formula; space group; system; method; result; observed
CGe₄Si₃; No. 6; under biaxial strain of -3.6% in the (100) plane, other dimensions fixed; DFT (PBEsol); lowest optical phonon frequency at Γ (imaginary shown as negative) 34.04 1/cm; -
NbAu5; Cmmm; -; HSE06 hybrid DFT; lowest optical phonon frequency at Γ (imaginary shown as negative) 57.11 1/cm; -
AsGa₂Sb; No. 156; pressure: 4 GPa; DFT (PBEsol); lowest optical phonon frequency at Γ (imaginary shown as negative) 30.86 1/cm; -
Br₆CrMg; No. 148; -; DFT (PBEsol); lowest optical phonon frequency at Γ (imaginary shown as negative) 69.32 1/cm; -
Mo₄S₃SeTe₄; No. 156; +0.8% (0001) biaxial strain; r2SCAN+rVV10; lowest optical phonon frequency at Γ (imaginary shown as negative) 15.63 1/cm; -
ZrNbSb; I4/mmm; -; PET-OMat-S (machine-learned potential); lowest optical phonon frequency at Γ (imaginary shown as negative) 84.69 1/cm; -
AlBaCu₂; No. 166; -; vdW-DF2; lowest optical phonon frequency at Γ (imaginary shown as negative) 62.42 1/cm; -
LiAlI₄ (lithium aluminum iodide); No. 82; -0.5% (100) biaxial strain; PET-MAD-S 1.6 (machine-learned potential); lowest optical phonon frequency at Γ (imaginary shown as negative) 34.20 1/cm; -
CMoNZr; No. 174; -; MACE-MPA-0 (machine-learned potential); lowest optical phonon frequency at Γ (imaginary shown as negative) -38.19 1/cm; -
Mg2Cd3Te5; I-4m2; -; r2SCAN+D4; "lowest optical phonon frequency at Γ (imaginary shown as negative) 30.00 1/cm; ε_∞ (isotropic average) 6.301; orientationally averaged refractive index in the long-wavelength limit 2.510"; -
β-trisilicon tetranitride; No. 176; -2.25% uniaxial deformation along [11-20]; DFT (PBEsol); "lowest optical phonon frequency at Γ (imaginary shown as negative) 164.8 1/cm; ε_∞ (isotropic average) 4.312; orientationally averaged refractive index in the long-wavelength limit 2.076"; "unstrained Si3N4 (P63/m): electronic permittivity 4; unstrained Si3N4 (β, P63/m): refractive index 2.04 (single crystal, at 589 nm, along c, immersion)"
Cs₄Sb₂Zn; No. 166; -; PET-MAD-S 1.6 (machine-learned potential); lowest optical phonon frequency at Γ (imaginary shown as negative) 27.03 1/cm; -
Pt₂W; No. 71; -; DFT (PBEsol); lowest optical phonon frequency at Γ (imaginary shown as negative) 111.8 1/cm; -
GaPt₂Ti; No. 194; -; DFT (PBEsol); lowest optical phonon frequency at Γ (imaginary shown as negative) 47.14 1/cm; -
CSi₆Sn; No. 156; -; GFN1-xTB (tight binding); lowest optical phonon frequency at Γ (imaginary shown as negative) -35.66 1/cm; -
F; R-3m; at 1.5 GPa; rVV10; lowest optical phonon frequency at Γ (imaginary shown as negative) 61.30 1/cm; -
Hf₃Sn₂Zr; No. 115; -0.5% (001) biaxial strain; PET-OMat-S (machine-learned potential); lowest optical phonon frequency at Γ (imaginary shown as negative) 56.89 1/cm; -
TlSbF6; R-3; -; DFT (PBEsol); "lowest optical phonon frequency at Γ (imaginary shown as negative) 30.94 1/cm; ε_∞ (isotropic average) 2.499; orientationally averaged refractive index in the long-wavelength limit 1.581; optical anisotropy Δn (n_e − n_o) 0.026"; -
HfN₂STi; No. 107; +0.5% (001) biaxial strain; HSE06 hybrid DFT; lowest optical phonon frequency at Γ (imaginary shown as negative) 61.63 1/cm; -
CNTa₂V₂; No. 44; -; PET-OMat-S (machine-learned potential); lowest optical phonon frequency at Γ (imaginary shown as negative) 117.2 1/cm; -
Au₃F₂S; No. 71; +1.6% uniaxial deformation along [100]; rVV10; lowest optical phonon frequency at Γ (imaginary shown as negative) -105.7 1/cm; -
ScPd5Sb; P4/mmm; -; HSE06 hybrid DFT; lowest optical phonon frequency at Γ (imaginary shown as negative) 100.6 1/cm; -
Sr3VO4; P2/c; -; DFT (PBEsol); lowest optical phonon frequency at Γ (imaginary shown as negative) 89.89 1/cm; -
WInO4; P21/c; -3.6% uniaxial strain along [100], other dimensions held; DFT (PBEsol); lowest optical phonon frequency at Γ (imaginary shown as negative) 84.72 1/cm; -
ClI₃Ti; No. 186; pressure: 1.5 GPa; HSE06+D3; lowest optical phonon frequency at Γ (imaginary shown as negative) 12.86 1/cm; -
FH₂MgRb; No. 123; -; r2SCAN meta-GGA; "lowest optical phonon frequency at Γ (imaginary shown as negative) 165.0 1/cm; ε_∞ (isotropic average) 2.858; orientationally averaged refractive index in the long-wavelength limit 1.691; optical anisotropy Δn (n_e − n_o) -0.079"; -
KLa₂NbO₆; No. 12; -2% (001) biaxial strain; HSE06 hybrid DFT; lowest optical phonon frequency at Γ (imaginary shown as negative) 98.60 1/cm; -
HfSe₂Te₂Ti; No. 156; +2% (0001) biaxial strain; r2SCAN+rVV10; lowest optical phonon frequency at Γ (imaginary shown as negative) 22.27 1/cm; -
CSiSn; No. 44; +1.2% (001) biaxial strain; CHGNet 0.3.0 (machine-learned potential); lowest optical phonon frequency at Γ (imaginary shown as negative) 75.54 1/cm; -
GeSiSn; No. 156; under biaxial strain of +2% in the (0001) plane, other dimensions fixed; GFN1-xTB (tight binding); lowest optical phonon frequency at Γ (imaginary shown as negative) 34.84 1/cm; -
Mg₂SiZn; No. 38; -; DFT (PBEsol); "lowest optical phonon frequency at Γ (imaginary shown as negative) 142.0 1/cm; EPC constant λ 0.313; electron mean free path (EMFP) at 300 K 15.99 nm"; -
Cd₃Se₄Zn; No. 160; pressure: 4 GPa; PET-OMat-S+D3(BJ) (machine-learned potential); lowest optical phonon frequency at Γ (imaginary shown as negative) 16.88 1/cm; -